{"formula": "alpha-Mg3Bi2", "experiment": "longitudinal speed of sound 3.12 km/s (polycrystal, resonant ultrasound spectroscopy), transverse speed of sound 1.52 km/s, Debye temperature 175 K (single crystal, calorimetric, T^3 term of low-temperature heat capacity)", "xc": "PET-OMAD-S (machine-learned potential)", "C44 [GPa]": 15.47, "isotropic Poisson ratio (VRH)": 0.316, "longitudinal sound velocity v_l (polycrystalline) [km/s]": 3.196, "transverse acoustic velocity v_T in polycrystalline form [km/s]": 1.657, "Debye temperature Θ_D from the average sound velocity [K]": 182.8}